Q: What does PET-OMAD-S (machine-learned potential) give for intermetallic Ca$_2$GaSn (Amm2, no. 38)?
A: The formation energy is -0.62 eV per atom.

Task: estimate the DFT (LDA) result for GaAlN2 (Pmn21) (+0.8% biaxial strain in the (001) plane).
Answer: mean electron effective mass 0.25 electron masses

Q: What does GFN1-xTB (tight binding) give for TiSi$_5$N$_8$ (F$\bar{4}$3m, no. 216) (remark: doubtful)?
A: The hole mass (harmonic mean over directions) is 6.364 m_e.

Task: estimate the PBE+D3(BJ) result for 1T-HfS2 (P-3m1) (+3.38% shear strain between [1-100] and [11-20]).
Answer: lowest optical phonon at the zone centre (negative if imaginary) 146.6 cm⁻¹

Q: What does DFT-PBE give for scandium niobate (Cmmm, no. 65) (remark: without LO-TO splitting)?
A: The highest zone-center phonon frequency is 778 cm⁻¹.

Task: estimate the DFT-PBEsol result for the mercury zinc telluride HgZnTe$_2$ (P3m1, no. 156) (+1% uniaxial deformation along [0001]).
Answer: volume 31.3 Å³ per atom

Experimentally, unstrained HgSe (F-43m) has a highest zone-centre phonon of 132 cm⁻¹ (far-infrared reflectivity).
Q: What does DFT (LDA) give for cinnabar-type mercuric selenide ((0001) biaxial strain, ε = +2.25%) (remark: without LO-TO splitting)?
A: The highest zone-center phonon frequency is 203 cm⁻¹.

Q: What does HSEsol give for Sn$_2$MgTeO$_6$ (Fm$\bar{3}$m, no. 225) (using the MgPb$_2$TeO$_6$ cell parameters)?
A: The calculated band gap is 3.20 eV.

Q: What does DFT-r2SCAN give for Ta2Ga3 (P4/m)?
A: The volume is 16.1 Å³ per atom.

Experimentally, unstrained NaMnO2 (C2/m) has an ordered moment of 2.92 μB (for Mn, neutron powder diffraction).
Task: estimate the PBE+U result for sodium manganese dioxide (P2/c, no. 13) ((010) biaxial strain, ε = -2.4%).
Answer: largest spin moment on one atom 3.753 μB

Q: What does DFT-PBE give for Sr$_4$SSe$_3$ (R$\bar{3}$m, no. 166) (+1% uniaxial deformation along [11$\bar{2}$0], cell otherwise fixed)?
A: The calculated band gap is 2.25 eV.

Q: What does DFT-PBEsol give for platinum monogermanide (P6$_3$mc, no. 186) (remark: doubtful: it includes the strain energy of another functional's geometry)?
A: The energy relative to the Pnma structure is 376.2 meV/atom.

Experimentally, BaTiO3 (P4mm) has a Poisson's ratio of 0.3 (ceramic, poled, 5.55 g/cm3), a longitudinal speed of sound of 5.47 km/s (thickness mode of piezoelectric plate) and a transverse speed of sound of 2.9 km/s.
Q: What does DFT (LDA) give for cubic BTO (Pm$\bar{3}$m, no. 221)?
A: The Poisson's ratio (Hill average) is 0.235, the longitudinal speed of sound in a polycrystal is 7.579 km/s, the transverse speed of sound in a polycrystal is 4.459 km/s and the elastic Debye temperature is 636.6 K.

Q: What does DFT-PBEsol give for ScAlN2 (P4/mmm) (+1% uniaxial strain along [100]) (remark: without LO-TO splitting)?
A: The highest zone-center phonon frequency is 636 cm⁻¹.

Task: estimate the DFT-PBEsol result for the hafnium titanium tantalum silicide HfTi$_2$TaSi$_4$ (Pmmm, no. 47).
Answer: density of states within about 0.2 eV of the Fermi level 0.574 states/eV per atom

Task: estimate the vdW-DF-cx result for ZrTi3Si4 (Pm).
Answer: formation energy -0.84 eV per atom

Task: estimate the DFT-PBEsol result for the scandium gallium aluminum oxide Sc$_2$GaAlO$_6$ (Cm, no. 8) (-1.5% uniaxial deformation along [100]).
Answer: lattice constant a 11.59 Å, lattice constant b 3.058 Å, lattice constant c 6.389 Å, density 4.319 g/cm³, mean distance to the nearest neighbour 1.921 Å and shortest distance from Al to its first shell of neighbours 1.894 Å

Task: estimate the DFT-HSE06 result for Hf3Se4Te2 (C2/m) (at 1.5 GPa).
Answer: calculated smallest direct gap 1.494 eV

Q: What does DFT-PBE give for Mg2Zn3O5 (C2/m) (+3% shear strain between [010] and [100])?
A: The mean electron effective mass is 0.24 electron masses.

Q: What does PET-MAD-S 1.6+D3(BJ) (machine-learned potential) give for ZnCd$_2$S$_2$Se (Imm2, no. 44) (-3.6% uniaxial deformation along [010])?
A: The energy relative to the unstrained cell is 5.569 meV/atom and the uniaxial stress, positive in tension is -2.097 GPa.

Task: estimate the DFT-r2SCAN result for the potassium lanthanum titanium selenide KLaTi$_2$Se$_6$ (P4/mmm, no. 123) (using the KLaHf$_2$Se$_6$ cell parameters).
Answer: calculated band gap 0.00 eV

Task: estimate the HSE06@PBE result for ZrSi$_5$N$_8$ (Pm, no. 6).
Answer: calculated band gap 4.10 eV

Q: What does TPSS give for the titanium niobium molybdenum nitride Ti$_2$NbMoN$_4$ (P3m1, no. 156) (+1% uniaxial deformation along [1$\bar{1}$00], cell otherwise fixed)?
A: The calculated band gap is 0.00 eV.

Task: estimate the CHGNet 0.3.0 (machine-learned potential) result for Ge$_5$Sn (I$\bar{4}$m2, no. 119) (remark: doubtful: it relaxed to a cell whose proportions differ from the given one's by over 8%).
Answer: volume 25.9 Å³ per atom